Calculated properties

crystal & space group & system & theory & remark & result & lab value \\
\hline
BiAlO3 & - & (100) film, about 8 Å thick (on the ordered crystal's own axes) & HSEsol & - & electron affinity 2.8 eV & - \\
Pt3Pd13 & Amm2 & neutral Pt-on-Pd antisite (site 7 of 7), 32-atom cell, Pt-rich & r2SCAN & - & formation energy E_f -0.1 eV & - \\
α-TeO2(101) slab & P41212, No. 92 & 8.1 Å film & HISS & - & electron affinity 3.2 eV & - \\
MgSeO4 & Pnma & Br substituting for O (site 3 of 3), 1 in 32 & PBEsol & - & net magnetic moment of the simulation cell (spin only) 1 μB; largest atomic spin magnetic moment 0.321 μB & - \\
Pb2Si2GeC3 & Amm2 & - & PET-MAD-S 1.6 (machine-learned potential) & doubtful: the cell and its end members may not have kept one structure & mixing energy relative to PbSiGe2 and PbSiC2 in the Amm2 structure 71.63 meV per atom & - \\
AgBaSbSe3 & P21/m, No. 11 & - & LDA & - & volume per atom 26 A^3/atom & - \\
Zr3SSe3Te2 & P3m1, No. 156 & substitutional P impurity at the Te site (site 1 of 2), 1 in 8 & rVV10 & - & mean density of states in a window of roughly ±0.4 eV centred on EF 0.270 states/eV per atom & - \\
intermetallic CoCuAl5(11-20) slab & R3m, No. 160 & 7.0 Å film & EAM (force field) & - & γ_surf 1.3 J/m2 & - \\
La2O3 & C2/m & N substituting for O (6-fold site), under -1% of biaxial strain in the (11-20) plane, 1 in 18 & vdW-DF-C09 & - & largest atomic spin magnetic moment 0.696 μB & - \\
Ni3Sn2Sb (nickel tin antimonide) & Cmcm, No. 63 & - & PBEsol & - & Debye temperature ΘD from the average sound velocity 331.7 K & - \\
Au3Ba6SbAs2 & Immm, No. 71 & - & PET-OMat-S (machine-learned potential) & - & volume per atom 34 A^3/atom & - \\
ZrSnS2Se2 & Cc & neutral S vacancy (3-fold site), 24-atom cell & rev-vdW-DF2 & - & theoretical energy of the lowest unoccupied state relative to the highest occupied state 0.000 eV & - \\
intermetallic Y2IrNi & P4/mmm, No. 123 & neutral antisite Ir on the Ni sublattice, 32-atom cell & HSE06 & - & mean density of states in a window of roughly ±0.4 eV centred on EF 0.421 states/eV per atom & - \\
Ti2TaSiGe5 & C2 & - & HSE03 & - & mean density of states in a window of roughly ±0.4 eV centred on EF 0.280 states/eV per atom; mixing energy relative to Ti2TaGe6 and Ti2TaSi6 in the C222 structure 7.675 meV per atom & - \\
gamma-Nb4N3 & I4/mmm & - & HSE06 & - & mean density of states in a window of roughly ±0.4 eV centred on EF 0.316 states/eV per atom & - \\
ScNi2P2 & P-3m1 & neutral Ni vacancy, 30-atom cell & HSE06 & - & mean density of states in a window of roughly ±0.4 eV centred on EF 0.533 states/eV per atom & - \\
intermetallic Sc5Pd4Al(101) slab & P4/mmm, No. 123 & 9.7 Å film & PET-OMat-S (machine-learned potential) & - & γ_surf 1.4 J/m2 & - \\
Sc4BiSb2 (scandium bismuth antimonide) & I-42d, No. 122 & neutral Sc self-interstitial, 28-atom cell, from the pure elements & HSE06 & doubtful: it includes the strain energy of another functional's geometry & formation energy E_f 3.0 eV & - \\
intermetallic Cu2Al(001) slab & I41/amd, No. 141 & 11.1 Å film & r²SCAN+D3(BJ)-ATM & - & γ_surf 1.8 J/m2 & - \\
ordered Hf0.8Ti0.2C(100) slab & I4/m, No. 87 & 10.8 Å film & PBEsol & - & vacuum work function 3.8 eV & - \\
SrRuGe3 (strontium ruthenium germanide) & I4mm, No. 107 & - & HISS & - & theoretical band gap 0.0 eV & - \\
NbW2Mo3 & Cmmm & (100) surface, 9.0 Å film & HSE12s+SOC & - & vacuum work function 4.7 eV & - \\
In2B2As3Sb(010) slab & Cm, No. 8 & 3.7 Å film & HSEsol & - & theoretical band gap 1.5 eV & - \\
FeSi2 & Cmce & Cd substituting for Si (site 2 of 2), 6.25% Cd & r2SCAN & - & net magnetic moment of the simulation cell (spin only) 2 μB; largest atomic spin magnetic moment 1.342 μB & - \\
Ir2Al8Ge & C2/m & - & MACE-MPA-0 (machine-learned potential) & - & enthalpy of formation -0.5 eV/atom & - \\
LaScBi2O6 (lanthanum scandium bismuth oxide) & R3, No. 146 & substitutional Sn impurity at the Bi site (site 2 of 2), 1 in 6 & r2SCAN & - & ⟨d⟩ from the doped site to its 6 NNs 2.093 Å; atomic volume change ΔΩ/Ω0 -4.178 % & - \\
Ti3Sb & I4/mcm & (101) surface, 11.6 Å film & PBEsol & - & theoretical band gap 0.0 eV & bulk Ti3Sb (Pm-3n): band gap 0 eV (a metal, no gap) \\
FeNbF6 (iron niobium fluoride) & Fm-3m, No. 225 & neutral Nb vacancy defect, 32-atom cell, from the pure elements & r²SCAN+rVV10 & - & formation energy E_f 5.9 eV & - \\
Y4ZnN3 (yttrium zinc nitride) & P63/mmc, No. 194 & neutral Zn vacancy defect, 48-atom cell & r²SCAN+D3(BJ) & - & mean density of states in a window of roughly ±0.4 eV centred on EF 0.383 states/eV per atom & - \\
intermetallic Ru6Pt(100) slab & C2/m, No. 12 & 8.8 Å film & vdW-DF & - & mean density of states in a window of roughly ±0.2 eV centred on EF 1.322 states/eV per atom & - \\
intermetallic Nb2Ni(101) slab & I4/mcm, No. 140 & 11.4 Å film & LDA & - & mean density of states in a window of roughly ±0.2 eV centred on EF 1.196 states/eV per atom & - \\
intermetallic V5Co & Cmmm, No. 65 & neutral C interstitial defect, 36-atom cell & HISS & - & mean density of states in a window of roughly ±0.4 eV centred on EF 0.583 states/eV per atom & - \\